Simulation summary

Task: estimate the HSE06@PBE result for TlKTeCl6 (#119).
Answer: calculated VBM–CBM gap 3.0 eV

Q: What does r2SCAN meta-GGA give for FeBi2LaO6 (#146) (10 GPa)?
A: The (V − V_0)/V_0 is -9.249 %.

Experimentally, unstrained HfCl4 (P2/c) has a volume of 27.35 Å³/atom (diffraction).
Q: What does PBE+D3(BJ) give for HfCl4 (#13) (under uniaxial strain of +1% in the [100] direction)?
A: The mean atomic volume is 27 Å^3/atom.

Task: estimate the DFT (PBE) result for WAs (#109).
Answer: electronic density of states near the Fermi level (within about 0.2 eV) 0.624 states/eV per atom, Fermi velocity averaged over the Fermi surface 4.115 10⁵ m/s, modulus of rigidity (Hill average) 79.68 GPa, VRH Young's modulus 211.3 GPa, C11 308.2 GPa and C12 176.5 GPa

Task: estimate the PET-MAD-S 1.6 (machine-learned potential) result for Pb2CdS3 (P-3m1).
Answer: K_0 62 GPa

Task: estimate the DFT (PBEsol) result for InSc2YAs4 (#139).
Answer: C33 154.4 GPa, C44 31.18 GPa, Poisson's ratio (Hill) 0.284, longitudinal sound speed in the polycrystalline material 4.942 km s⁻¹, speed of sound (shear waves, polycrystal) 2.715 km s⁻¹ and θ_D from the mean sound velocity 322.3 K

Q: What does DFT-LDA give for BiTi2LaO6 (#155) (biaxially strained by +1.6% in the (0001) plane, cell otherwise fixed)?
A: The electronic density of states near the Fermi level (within about 0.2 eV) is 0.417 states/eV per atom.

Q: What does DFT (PBEsol) give for CuBa2Se3 (#174) (3 GPa) (remark: doubtful: the average over energy may be far from the value at the Fermi level itself, and can even change the other way)?
A: The electronic density of states near the Fermi level (within about 0.2 eV) is 0.929 states/eV per atom.

Task: estimate the DFT (PBE) result for L21 InAu2Lu.
Answer: electronic density of states near the Fermi level (within about 0.2 eV) 0.419 states/eV per atom and Fermi velocity averaged over the Fermi surface 9.008 10⁵ m/s

Q: What does PBE+D3(BJ) give for cotunnite-type CaH2 (#62) ((010) in-plane biaxial strain of -0.8%) (remark: doubtful: the result may have an error that comes from the set-up or the analysis)?
A: The m_e* is 0.76 m_e.

Experiment gives SiC (27-layer polytype, R3m) a volume of 10.34 Å³/atom (diffraction).
Task: estimate the AM05 result for SiC (#187).
Answer: mean atomic volume 9 Å^3/atom

Task: estimate the PW91 result for NbTiSr2O6 (#123).
Answer: calculated VBM–CBM gap 0.0 eV